DFT results

Crystal  Symmetry  Case  Functional  Remark  Result  experiment
Li3LuAs2  C2/m, #12  -  PET-MAD-S 1.6+D3(BJ) (machine-learned potential)  -  volume 16.2 Å³ per atom  -
CdZnSnSe4  I-4  -  r2SCAN+D3(BJ)  -  mean electron effective mass 0.15 electron masses  -
HfPt$_{2}$S$_{6}$  R-3  -  vdW-DF3-opt2  -  mean electron effective mass 0.74 electron masses  -
Cd$_{2}$GeS$_{4}$  I-4  -  r2SCAN meta-GGA  -  volume 23.9 Å³ per atom  -
MgPbSn$_{2}$Te$_{4}$  P2/m  -  PBE0  -  theoretical smallest direct gap 1.271 eV  -
Heusler FeCo2Ge  Fm-3m  -1.2% uniaxial strain along [110]  WC  -  net magnetic moment 1.35 μB per atom  unstrained FeCo2Ge (Fm-3m): saturation moment per atom = 1.42 μB (polycrystal, saturation magnetisation at 5 K)
Hf$_{4}$GaSi  I422  -  vdW-DF-cx  doubtful: it includes the strain energy of another functional's geometry  formation energy -0.59 eV per atom  -
MgCu$_{2}$SnTe$_{4}$  P-42m  -  r2SCAN meta-GGA  -  density 5.406 g/cm³; mean distance to the nearest neighbour 2.641 Å; lattice constant a 6.220 Å; lattice constant c 6.197 Å; mean distance from the Te site to its 4 nearest neighbours 2.694 Å  -
ZnSnAsSb  R3m  -  DFT (PBEsol)  -  theoretical band gap 0.00 eV  -
SrClBr  R-3m  +1% equibiaxial strain in (11-20)  DFT (PBEsol)  -  volume 30.3 Å³ per atom  -
LiMgInO$_{3}$  Imm2  -  r2SCAN meta-GGA  -  formation energy -2.33 eV per atom  -
WO$_{3}$ (tungsten trioxide)  Pbcn  pressure: 6 GPa  HSE06 hybrid DFT  -  theoretical smallest direct gap 2.927 eV  WO3 (P21/c) at ambient pressure: smallest direct gap = 3.5 eV (direct optical gap, photoelectrochemical)
TaNb2IrNi2  I4/mmm  -  HISS  -  volume 14.5 Å³ per atom  -
BeCd$_{3}$S$_{4}$  P-43m  +1% (001) biaxial strain, out-of-plane dimension fixed  BLYP+D3(BJ)  -  static dielectric constant 9.6  -
ScYO$_{3}$  P2$_{1}$/m  -  r2SCAN+D3(BJ)  without LO-TO splitting  highest zone-center phonon frequency 678 cm⁻¹  -
BaCu$_{2}$O$_{2}$  I4$_{1}$/amd  -  MACE-MPA-0 (machine-learned potential)  -  lowest optical phonon at the zone centre (negative if imaginary) 40.24 cm⁻¹  -